DFT results

SnGeSeTe (space group R3m) by GGA-PBEsol → calculated energy gap 0.22 eV
Sn2Pb2SSe3 (space group P3m1, #156), 3 GPa by PBE0 → calculated lowest direct bandgap 1.635 eV
TiSeS4 (space group P2/m, #10), -1.2% isotropic strain within the (100) plane by r2SCAN0 → calculated energy gap 1.64 eV
AgCrP2S6 (space group P2/c), +2.4% uniaxial strain along [001] by r2SCAN+rVV10 (remark: not the ground state) → magnetic moment per atom 0.30 μ_B/atom
SnAg2SbBi2 (space group Cm) by HSE → D(E) averaged from about 0.2 eV below to about 0.2 eV above E_F 0.278 states/eV per atom
Pd2Ni (space group I4/mmm), spins ferromagnetic by WC → D(E) averaged from about 0.4 eV below to about 0.4 eV above E_F 1.419 states/eV per atom, spin polarisation near the Fermi level -54.96 %, largest local spin magnetic moment μ_spin 0.884 μ_B
BaCo2GaAs (space group Cmme), spins ferromagnetic by GGA-PBEsol → magnetic moment per atom 0.02 μ_B/atom
rock-salt GaP (space group Fm-3m) by MACE-MPA-0 (machine-learned potential) → Voigt–Reuss–Hill shear modulus 55.46 GPa, Young's modulus (Voigt–Reuss–Hill average) 138.4 GPa, elastic constant C11 204.8 GPa, elastic constant C12 34.93 GPa, elastic constant C44 41.41 GPa, Poisson's ratio (Voigt–Reuss–Hill average) 0.248 [measured: GaP (F-43m): shear modulus 55.3 GPa (isotropic average of measured elastic constants), Young's modulus 142 GPa, Poisson's ratio 0.305 (298 K)]